How well do first-principles methods describe Cd2CP2O6Cl2·5H2O (P-1)?

### Volume
| source | value | notes |
|---|---|---|
| r²SCAN+rVV10 | 10.87 Å³/atom | calculated |
| expt. | 11.21 Å³/atom | 120 K, diffraction |